Crystal; Space group; Case; Method; Remark; Result; lab value
CoPt; Imm2; -; GGA-PBE; -; total magnetic moment per atom 1.09 μB per atom; CoPt (tetragonal, P4/mmm): saturation moment per atom 1.18 μB (low temperature)
orthorhombic LaScO3; Pnma; -1% biaxial strain in the (001) plane; GGA-PBE; -; harmonic average of the effective mass of holes over crystal directions 1.003 m_0; -
NaLiNi2O3; P212121; -; PBE+U; -; largest on-site spin moment 1.750 Bohr magnetons; -
ordered W0.5Mo0.5Se2; Pmmn; -; DFT-LDA; -; theoretical smallest direct gap 1.026 eV; W0.5Mo0.5Se2 (alloy, P63/mmc): smallest direct gap 1.6 eV (80 K, reflectance)
Ga4TeSeS2; Fmm2; -; MACE-MPA-0 (machine-learned potential); -; V/N 25.3 Å^3/atom; -
ZrSnSe4; P2/m; (100)-plane biaxial strain: -3%; GGA-PBE; doubtful: the k-mesh, or the interpolation on it, may be too coarse; D(E) averaged from about 0.2 eV below to about 0.2 eV above EF 0.226 states/eV per atom; -
Hf3WO8; P-4m2; -; PET-OMat-S (machine-learned potential); without LO-TO splitting; top zone-centre optical mode 657 cm^-1; -
In2GaP3; I-4m2; (001)-plane biaxial strain: -3%; r2SCAN meta-GGA; -; V/N 23.1 Å^3/atom; -
Pd2CuSb; P-6m2; -; PET-MAD-S 1.6 (machine-learned potential); without LO-TO splitting; top zone-centre optical mode 214 cm^-1; -
InGa4As2Sb3; I-4m2; +1.6% biaxial strain in the (001) plane; PET-OMAD-S+D3(BJ) (machine-learned potential); -; V/N 26.6 Å^3/atom; -
PdTiN2; P63/mmc; -; SevenNet-l3i5 (machine-learned potential); doubtful: it relaxed to a cell whose proportions differ from the given one's by over 8%; lowest optical phonon frequency at Γ (imaginary shown as negative) -161.2 cm^-1; -
ordered MoS1.5Te0.5; P-6m2; (0001)-plane biaxial strain: -2%; DFT-LDA; -; V/N 18.1 Å^3/atom; -
Al3BN4; Pm; pressure: 4 GPa; GGA-PBE; -; "a-axis lattice constant 4.779 Å; unit cell dimension b 2.987 Å; c-axis lattice parameter 5.196 Å; D_calc 3.309 g cm⁻³; average nearest-neighbor distance 1.732 Å; smallest first-neighbour distance of aluminum 1.833 Å"; -
SnCO4; P4/nbm; -; GGA-PBE; doubtful; D(E) averaged from about 0.4 eV below to about 0.4 eV above EF 0.082 states/eV per atom; -
GeTi3O8; Cmmm; -; GGA-PBE; -; V/N 10.5 Å^3/atom; -
β-quartz silica; -; -; r2SCAN meta-GGA; doubtful; a-axis lattice constant 5.062 Å; a = 5.01, c = 5.47 Å (β-quartz, high-temperature phase)
W2GeSi3; C2/m; +0.5% uniaxial strain along [100]; SevenNet-0 (machine-learned potential); -; V/N 14.2 Å^3/atom; -
Cd7Ge; P4/mmm; -; PET-OMat-S (machine-learned potential); -; lowest optical phonon frequency at Γ (imaginary shown as negative) 22.17 cm^-1; -
4H-zinc sulfide; P63mc; (0001) plane strained biaxially by +1.5%, remaining dimensions unchanged; GGA-PBEsol; -; "lowest optical phonon frequency at Γ (imaginary shown as negative) 53.61 cm^-1; ε∞ (isotropic average) 6.045; static refractive index n(0) averaged over directions 2.459"; unstrained ZnS (phase not stated): electronic permittivity 5.13 (square of refractive index), refractive index 2.356 (298 K)
SrTiGeO5; P21/c; (001)-plane biaxial strain: +1.2%; GGA-PBEsol; -; theoretical smallest direct gap 2.980 eV; -
Ge3SiO8; P2; +3% uniaxial strain along [100]; GGA-PBE; -; "lowest optical phonon frequency at Γ (imaginary shown as negative) 183.7 cm^-1; ε∞ (isotropic average) 4.425; static refractive index n(0) averaged over directions 2.104"; -
AlSb; F-43m; -; GW (G₀W₀@PBE); -; theoretical smallest direct gap 2.029 eV; smallest direct gap 2.3 eV (300 K)
In2PBr; R3m; -; GW (G₀W₀@PBEsol); -; theoretical smallest direct gap 1.737 eV; -
Cd2HgSeTe2; P3m1; (0001)-plane biaxial strain: +0.75%; PET-MAD-S 1.6 (machine-learned potential); -; V/N 33.6 Å^3/atom; -